Cd2SSe2Zn (Pm), neutral cadmium vacancy (site 2 of 4), 48-atom cell, chemical potentials of the pure elements / DFT-r2SCAN / formation energy 3.45 eV
Rh4Sc5Sn (P4/mmm), (110) surface plane, d_slab = 8.9 Å / DFT-HSE06 / calculated band gap 0.00 eV
CaSnSr, (110) surface slab, approx. thickness 11 Å, Mg instead of the outermost Ca / DFT (LDA) / ionization potential 3.57 eV
BaFeCoP2 (I-4m2), neutral Co vacancy, 25-atom cell / vdW-DF-cx / density of states within about 0.4 eV of the Fermi level 0.572 states/eV per atom
GaMg2PtSr, (100) surface slab, with a thickness of about 9 Å / DFT-PBEsol / lattice constant a 4.367 Å / lattice constant b 11.82 Å / mean distance to the nearest neighbour 2.673 Å / height between the outermost atoms 6.662 Å
Sr2Ca6Ir (Fm-3m), (111) surface, 13.0 Å film / DFT-PBEsol / surface energy 0.41 J/m2
GaIr2Zn2 (P4/mbm), neutral zinc vacancy, supercell of 30 atoms / OFR2 / density of states within about 0.4 eV of the Fermi level 0.201 states/eV per atom
D03 triiron aluminide / DFT-r2SCAN / density of states within about 0.4 eV of the Fermi level 0.694 states/eV per atom / spin polarisation near the Fermi level -56.20 % / largest spin moment on one atom 2.693 μB [lab value: ordered moment = 1.5 μB (for Fe)]